AgCuBr₂ [P4̄m2, tetragonal] / GFN1-xTB (tight binding) / VRH shear modulus G 7.51 GPa / Hill Young's modulus EH 21.33 GPa / Poisson's ratio (Hill) 0.419 / longitudinal acoustic velocity (polycrystalline average) 3.307 km s⁻¹ / polycrystalline transverse sound velocity 1.232 km s⁻¹ / elastic-constant Debye temperature TD 137.5 K
ZrGeTe4 [Cmc21], (110) surface, 7.7 Å film / HSE06@PBE / electron affinity χ 3.90 eV
Ta₂ZrC₃ [Immm, orthorhombic], (001) facet, slab thickness = 19.3 Å / DFT-PBE / mean NN distance 2.232 Å / vertical distance between the film's topmost and bottommost nuclei 17.78 Å / closest atom–atom distance 2.116 Å
Au [Fm-3m] / r²SCAN+D3(BJ) / B0 167 GPa [expt.: bulk modulus = 173.2 GPa (fcc, 293 K)]
wurtzite zinc telluride [P6₃mc, hexagonal], substitutional bismuth impurity at the tellurium site (Bi_Te), substitution level 1/18 / DFT-PBEsol (remark: doubtful) / net magnetic moment of the simulation cell (spin only) 0.461 μ_B / largest local spin magnetic moment μ_spin 0.060 μ_B
monoclinic titanium(II) oxide / SevenNet-0 (machine-learned potential) / atomic volume 10.8 Å³ per atom [expt.: volume = 10.80 Å³/atom (diffraction)]
rutile (titanium(IV) oxide), (100) facet, slab thickness = 11.5 Å / DFT-PBE / ionization potential (IP) 7.62 eV [expt.: TiO2 (P42/mnm): ionisation energy = 8.2 eV ((110) face)]
ScSbSeTe₂ [R3m, rhombohedral], 2D form, 1L nanosheet / PBE+D3(BJ) / cleaving energy 0.60 J m-2